Calculated properties

geikielite (MgTiO3) (space group R-3), -3% uniaxial strain along [11-20], other dimensions held by DFT (PBE) (remark: doubtful) -> directional harmonic mean hole mass ⟨1/m<sub>h</sub>*⟩⁻¹ 1.732 m₀
Si<sub>2</sub>CO<sub>6</sub> (space group No. 21) by DFT-LDA (remark: doubtful) -> directional harmonic mean hole mass ⟨1/m<sub>h</sub>*⟩⁻¹ 2.199 m₀
GeSi<sub>2</sub>N<sub>4</sub> (space group No. 6), -2% biaxial strain in the (100) plane by PBE+D3 -> directional harmonic mean hole mass ⟨1/m<sub>h</sub>*⟩⁻¹ 1.163 m₀
SnGe3O8 (space group Immm), -0.8% uniaxial strain along [010] by DFT (PBEsol) -> directional harmonic mean hole mass ⟨1/m<sub>h</sub>*⟩⁻¹ 1.307 m₀, E<sub>strain</sub> 0.877 meV atom⁻¹, uniaxial stress (tension positive) -3.024 GPa
AlIn<sub>3</sub>P<sub>4</sub> (space group No. 215), -1% uniaxial strain along [110] by DFT (PBEsol) -> directional harmonic mean hole mass ⟨1/m<sub>h</sub>*⟩⁻¹ 0.243 m₀, E<sub>strain</sub> 0.719 meV atom⁻¹, uniaxial stress (tension positive) -0.960 GPa
Cd<sub>3</sub>ZnPbSeTe<sub>4</sub> (space group No. 21), on the lattice of Cd3ZnHgSeTe4 by DFT (r2SCAN) (remark: doubtful) -> directional harmonic mean hole mass ⟨1/m<sub>h</sub>*⟩⁻¹ 0.504 m₀
Pb<sub>2</sub>SSe (space group No. 129) by rev-vdW-DF2 -> directional harmonic mean hole mass ⟨1/m<sub>h</sub>*⟩⁻¹ 0.129 m₀
CaLa<sub>2</sub>Se<sub>4</sub> (space group No. 122) by DFT (r2SCAN) (remark: doubtful) -> directional harmonic mean hole mass ⟨1/m<sub>h</sub>*⟩⁻¹ 0.747 m₀
lithium calcium orthosilicate (space group No. 152), -1.2% uniaxial strain along [0001] by DFT (PBEsol) -> directional harmonic mean hole mass ⟨1/m<sub>h</sub>*⟩⁻¹ 3.707 m₀, E<sub>strain</sub> 0.950 meV atom⁻¹, uniaxial stress (tension positive) -2.122 GPa
Bi<sub>2</sub>TiWO<sub>8</sub> (space group No. 5), +2.4% uniaxial strain along [010] by DFT (PBE) -> directional harmonic mean hole mass ⟨1/m<sub>h</sub>*⟩⁻¹ 0.765 m₀, E<sub>strain</sub> 1.364 meV atom⁻¹, uniaxial stress (tension positive) 1.585 GPa
Li<sub>5</sub>SbO<sub>5</sub> (space group No. 12) by vdW-DF-cx -> directional harmonic mean hole mass ⟨1/m<sub>h</sub>*⟩⁻¹ 1.596 m₀
Li2TaPO6 (space group R3) by revPBE -> directional harmonic mean hole mass ⟨1/m<sub>h</sub>*⟩⁻¹ 2.486 m₀
PbSrTi<sub>2</sub>O<sub>6</sub> (space group No. 99) by DFT (PBEsol) (remark: doubtful) -> directional harmonic mean hole mass ⟨1/m<sub>h</sub>*⟩⁻¹ 1.458 m₀
MgCd2SSe2 (space group P-3m1) by DFT (PBE) -> directional harmonic mean hole mass ⟨1/m<sub>h</sub>*⟩⁻¹ 0.400 m₀, Hill-averaged shear modulus G<sub>H</sub> 33.31 GPa, isotropic Young's modulus in the Voigt–Reuss–Hill (VRH) scheme 85.27 GPa, elastic stiffness constant C<sub>11</sub> 110.3 GPa, elastic stiffness constant C<sub>12</sub> 41.11 GPa
Ge<sub>5</sub>Si<sub>7</sub> (space group No. 25) by rVV10 -> directional harmonic mean hole mass ⟨1/m<sub>h</sub>*⟩⁻¹ 0.161 m₀
TaVO5 (space group P21/m), +2.25% shear strain between [100] and [010] by SCAN -> directional harmonic mean hole mass ⟨1/m<sub>h</sub>*⟩⁻¹ 2.575 m₀
RbNa<sub>5</sub>S<sub>6</sub> (space group No. 38), -1.5% biaxial strain in the (010) plane by DFT (PBEsol) -> directional harmonic mean hole mass ⟨1/m<sub>h</sub>*⟩⁻¹ 1.354 m₀
SnBrI, freestanding sheet by PW91 -> directional harmonic mean hole mass ⟨1/m<sub>h</sub>*⟩⁻¹ 1.081 m₀
InAl<sub>3</sub>O<sub>6</sub> (space group No. 148) by DFT (PBEsol) -> directional harmonic mean hole mass ⟨1/m<sub>h</sub>*⟩⁻¹ 1.973 m₀, Hill-averaged shear modulus G<sub>H</sub> 106.6 GPa, isotropic Young's modulus in the Voigt–Reuss–Hill (VRH) scheme 267.6 GPa, elastic stiffness constant C<sub>11</sub> 403.0 GPa, elastic stiffness constant C<sub>12</sub> 134.8 GPa
Cd2TiSnO6 (space group R3) by DFT (r2SCAN) (remark: doubtful) -> directional harmonic mean hole mass ⟨1/m<sub>h</sub>*⟩⁻¹ 1.352 m₀
Y<sub>2</sub>ScAlN<sub>4</sub> (space group No. 160) by DFT (r2SCAN) -> directional harmonic mean hole mass ⟨1/m<sub>h</sub>*⟩⁻¹ 0.425 m₀
GeSnS<sub>2</sub>Se<sub>2</sub>, freestanding sheet, +1.2% biaxial strain in its plane by PBE+D3(BJ) -> directional harmonic mean hole mass ⟨1/m<sub>h</sub>*⟩⁻¹ 0.379 m₀, E<sub>strain</sub> 3.076 meV atom⁻¹, average in-plane stress (tensile positive) 1.070 N/m
T2-MgAl<sub>2</sub>C<sub>2</sub>, -0.8% biaxial strain in the (11-20) plane by DFT (PBEsol) -> directional harmonic mean hole mass ⟨1/m<sub>h</sub>*⟩⁻¹ 0.611 m₀, E<sub>strain</sub> 1.509 meV atom⁻¹, mean in-plane stress σ<sub>∥</sub> (positive = tensile) -2.491 GPa
tetragonal ordered Ba0.5Sr0.5HfO3 (space group P4/mmm), (100) plane strained biaxially by -1% by GLLB-SC (remark: doubtful) -> directional harmonic mean hole mass ⟨1/m<sub>h</sub>*⟩⁻¹ 1.802 m₀
TiZr<sub>2</sub>SiO<sub>8</sub> (space group No. 82) by DFT (PBEsol) (remark: doubtful) -> directional harmonic mean hole mass ⟨1/m<sub>h</sub>*⟩⁻¹ 2.314 m₀
bismuth oxyselenide (space group No. 139) by GLLB-SC (remark: doubtful) -> directional harmonic mean hole mass ⟨1/m<sub>h</sub>*⟩⁻¹ 0.589 m₀; vs measured: hole mass 0.3 m_e (single crystal, transverse, ARPES)
InAl5N6 (space group Cm), +2.4% biaxial strain in the (100) plane by DFT (r2SCAN) (remark: doubtful) -> directional harmonic mean hole mass ⟨1/m<sub>h</sub>*⟩⁻¹ 1.154 m₀
wurtzite boron nitride, -3% uniaxial strain along [0001] by DFT (r2SCAN) -> directional harmonic mean hole mass ⟨1/m<sub>h</sub>*⟩⁻¹ 0.714 m₀, E<sub>strain</sub> 18.82 meV atom⁻¹, uniaxial stress (tension positive) -35.13 GPa
B<sub>2</sub>NP (space group No. 25), at 1.5 GPa by DFT-LDA (remark: doubtful) -> directional harmonic mean hole mass ⟨1/m<sub>h</sub>*⟩⁻¹ 0.472 m₀
LaCuSTe (space group No. 14) by DFT (PBEsol) -> directional harmonic mean hole mass ⟨1/m<sub>h</sub>*⟩⁻¹ 0.265 m₀
Ba2CaTi3O9 (space group Amm2), -1.5% biaxial strain in the (001) plane by DFT (PBE) (remark: doubtful) -> directional harmonic mean hole mass ⟨1/m<sub>h</sub>*⟩⁻¹ 1.367 m₀
thortveitite-type magnesium diarsenate by DFT-LDA (remark: doubtful) -> directional harmonic mean hole mass ⟨1/m<sub>h</sub>*⟩⁻¹ 1.329 m₀